Crystal; Symmetry; System; experimental value; Functional; Remark; Result
Tl4SiO4; I-4; -; -; r2SCAN meta-GGA; -; "mass per unit volume 7.56 g/cm3; E_compound − E_competing phases 67 meV per atom; crystal binding energy relative to isolated atoms 4.18 eV per atom"
RbIO3 (rubidium iodate); #217; -; -; r2SCAN with spin-orbit coupling; -; "spin splitting at the top of the valence band with the r2SCAN meta-GGA 0.000 meV; valence-band-edge Rashba constant calculated with r²SCAN 0.00 eV Å; CBM spin splitting (r2SCAN) 0.000 meV; Rashba parameter at the conduction band minimum (r2SCAN) 0.00 eV Å; ΔE_valley (VBM, r2SCAN) 0.000 meV"
Cu1 K2 Nb1 Se4; #70; -; -; r2SCAN+rVV10; -; volume 28 Å³/atom
Cu1 La1 Pb1 S3; #62; (001) surface plane, against: CdTe; -; band alignment (HSE06, as a correction to r2SCAN+rVV10); -; "E_CBM − E_CBM(CdTe) for the most stable facet in HSE06 0.93 eV; hole barrier height Φh from CdTe (HSE06, most stable facet) -0.2 eV; minimum band offset relative to CdTe (HSE06) -0.20 eV"
hexagonal boron nitride; -; -; BN (hexagonal layered, P63/mmc): smallest direct gap 6.36 eV (film, 300 K, photocurrent excitation spectroscopy); HSE06 hybrid DFT; -; theoretical minimum direct band gap 6.02 eV
C: diamond with 1 B and 1 S added, and 4 C removed, structure 3f6c4f; -; -; -; our DFT code (PBEsol); -; E − E_start 0.24 eV
tetragonal Na3PS4; P-421c; ion: Na, by: vacancy, directions: 3; -; r2SCAN (on a learned potential's structures, which DFT didn't relax again where its forces were small, with any size correction from that potential's own relaxations); -; activation barrier for sodium vacancy migration in three dimensions 0.14 eV
Ce1 Li2 N2; #164; -; -; r2SCAN+rVV10; -; "mass per unit volume 5.06 g/cm3; E_compound − E_competing phases -143 meV per atom; crystal binding energy relative to isolated atoms 4.59 eV per atom"
threefold-coordinated oxygen vacancy adjacent to Sr in polar HfO2 at Δμ(O) = −2 eV; -; -; -; VASP (PBEsol, Makov-Payne); -; "first-electron trap depth 1.15 eV; defect relaxation energy for the first captured electron 1.02 eV; E_binding 2.30 eV"
Si: silicon with 1 C and 3 O added, and 1 Si removed, structure 8d5508; -; -; -; r2SCAN meta-GGA; -; E − E_start -1.14 eV
Au1 O2 Sc1; #166; -; -; HSE06 hybrid DFT; -; ΔEf -2.3 eV per atom
Ir2 Os2 Pt1; #156; (0001) surface plane; -; RPBE; -; "N adsorption energy (RPBE) -0.09 eV; O adsorption energy (RPBE) 0.62 eV; ΔE_N* − ΔE_O* (RPBE) -0.71 eV"
CuAl2-type dimolybdenum boride; -; -; formation enthalpy -25.5 kcal/mol, or -0.369 eV/atom (298 K); r2SCAN meta-GGA; -; ΔEf -0.3 eV per atom
Br|Ge3Si2|Br at −1.5% strain with 20×10¹² electrons per cm²; -; -; -; our DFT code (LDA, charged gate); -; "energy-gap Stark shift 162 meV; CET 1.56 nm"
CuGaCl4; P-42c; -; -; HSE06 hybrid DFT; -; theoretical Eg 3.8 eV
P1 S1 Si1; #52; (001) surface plane, against: water; -; band alignment (HSE06, as a correction to r2SCAN+rVV10); -; "HER driving force of conduction-band electrons at pH 7 from HSE06 0.46 eV; OER driving force of photogenerated holes at pH 7 from HSE06 0.99 eV; limiting overpotential available for splitting neutral water on the most stable crystal face at the HSE06 level 0.46 eV"
Si/Te-codoped AlSb (10% AlAs, N_Si = 10^19.78 cm⁻³, N_Te = 10^19.5 cm⁻³, T_growth = 900 °C, anion share = 0); -; -; -; HSE (33% exact exchange) defect energies in mass action; -; "log₁₀(p/cm⁻³) 19.41; log₁₀ of the solubility C_sol in cm⁻³ 19.62; thermodynamic supersaturation 0.139 eV"
F6 Sn1 Zn2; #162; -; -; r2SCAN meta-GGA; -; ΔEf -2.5 eV per atom
diaspore (AlO(OH)); Pnma; -; -; DD-r2SCANH; -; theoretical Eg 9.9 eV
SbO(PO4); C2/c; -; -; r2SCAN+rVV10; -; net spin moment 0.0 Bohr magnetons per atom
Al1 C4 Si3; #215; (110) surface plane; -; r2SCAN meta-GGA; -; surface energy per unit area 2.5 J m⁻²
Cu(111) surface at a temperature of 400 °C and a pressure of 100 Pa; -; -; -; our DFT code (PBE); counted from water less hydrogen; energy of O* 0.96 eV
Ba3 O5 Zr1; #140; -; -; r2SCAN meta-GGA; -; net spin moment 0.0 Bohr magnetons per atom
ordered Rb0.5K0.5AlGe; #99; -; -; r2SCAN meta-GGA; -; "mass per unit volume 3.36 g/cm3; E_compound − E_competing phases 2 meV per atom; crystal binding energy relative to isolated atoms 3.01 eV per atom; total density of states (TDOS) at EF 0.14 per eV per atom"
20 µm of 2H-GaN, doped to 2e15 cm⁻³; -; -; -; VASP (PBE); -; "VBR 2610 V; critical field Ec 1.69 MV/cm; decimal logarithm of the current density due to tunnelling at breakdown -3.33 A/cm²; impact ionisation threshold for holes 3.05 eV"
In1 Ir1 Sn1; #216; (111) surface plane; -; RPBE; on the In side of (111), nearest to Ir; dissociative chemisorption energy of CH4 with fragments on neighbouring sites at the RPBE level 1.35 eV
Ga-doped Ge (30 nm, 1×10²⁰ cm⁻³) on P-doped Ge (1×10¹⁷ cm⁻³) annealed for 55 s at 680 °C; -; -; -; r2SCAN solubilities by mass action, with pair-diffusion equations; -; active surface dopant concentration Ns 10.0 10¹⁹ cm⁻³
pyrochlore Y2Ge2O7; Fd-3m; -; -; DFT-LDA; -; ΔEf -3.0 eV per atom
Hf10 N12 Sc1; #160; (0001) surface plane; -; r2SCAN meta-GGA; -; surface energy per unit area 0.1 J m⁻²
Ga4 In3 Pt3; #229; spin-paired calculation; -; r2SCAN+rVV10; -; ΔEf -0.5 eV per atom
Ba1 Pd1; #63; (010) surface plane; -; r2SCAN+rVV10; -; surface energy per unit area 0.5 J m⁻²
Au2 Ca1; #74; -; -; r2SCAN+rVV10; -; net spin moment 0.0 Bohr magnetons per atom